formula; space group; system; functional; remark; result; expt.
Co8Si; I4/mmm; (110) surface, 15.6 Å film; r²SCAN; -; work function 4.36 eV; -
LiTaIrAl; F-43m; neutral Ta antisite on the Li site (Ta(Li)), 32-atom cell, from the pure elements; GGA-PBEsol; -; formation energy 2.22 eV; -
TiAu₃Zn₂; P4/mmm; (110) slab, 8.6 Å film; HSE; -; "density of states within about 0.2 eV of the Fermi level 0.361 states/eV per atom; largest spin moment on one atom 1.462 μB"; -
β-calcium nitride; -; (10-10) slab, 3.5 Å film; GGA-PBEsol; -; electron affinity 1.89 eV; -
TiAl3-type TaPd₃; -; substitutional Pb on the Ta site (Pb(Ta)), 1 in 9; GGA-PBEsol; -; substitution energy 1.23 eV; -
Y2TaBiO8; I-4m2; -; r²SCAN; -; energy of mixing from YBiO4 and YTaO4 in the I41/amd structure 8.616 meV/atom; -
Ba7LaBi2Se4; Pm; close pair; HSE; -; density of states within about 0.4 eV of the Fermi level 0.570 states/eV per atom; -
Cu₄Hg₂PbGeS₆Se₂; Cm; -; N12; doubtful: it includes the strain energy of another functional's geometry; energy of mixing from Cu2HgPbS3Se and Cu2HgGeS3Se in the Cm structure 11.38 meV/atom; -
MoWCoNi₄Cu; I4mm; -; BEEF-vdW; -; net magnetic moment 0.42 μB per atom; -
VMo₃; -; film with its surfaces parallel to the (010) planes, about 9 Å thick ({110} on the underlying cubic axes), with Ti for the outermost V; vdW-DF3-opt2; -; work function 4.80 eV; -
SrIrBN; P4/nmm; substitutional C on the N site (C(N)), 1 in 8; mBEEF; doubtful: it includes the strain energy of another functional's geometry; substitution energy 3.70 eV; -
Ba2CdTeO6; R-3; neutral O vacancy, 30-atom cell; r²SCAN; -; "theoretical widest gap near the Fermi level 0.874 eV; theoretical gap between filled and empty levels 0.874 eV"; undoped Ba2CdTeO6 (I4/m): band gap 3.3 eV (powder, diffuse reflectance)
ordered Hf₀.₅Zr₀.₅SeTe; P-3m1; neutral Zr vacancy (V(Zr)), 48-atom cell; r2SCAN+D3(BJ); doubtful: the cell, or its vacuum, may be too small for this result; density of states within about 0.4 eV of the Fermi level 0.162 states/eV per atom; -
YRhAuAg; Pmmm; substitutional Pt on the Au site (Pt(Au)), 1 in 8; r²SCAN; -; "lattice constant a 3.988 Å; lattice constant b 4.092 Å; lattice constant c 4.420 Å; mean distance from the doped site to its 12 nearest neighbours 2.927 Å; change in volume per atom -0.656 %"; -
CdHg₂S₂Se; C2; substitutional Sb on the Se site (Sb(Se)), 1 in 4; rVV10; doubtful; "net spin moment of the cell 0.108 μB; largest spin moment on one atom 0.030 μB"; -
Al2WO6; P-31m; (11-20) surface, 9.5 Å film; HSE; -; theoretical smallest direct gap 4.108 eV; -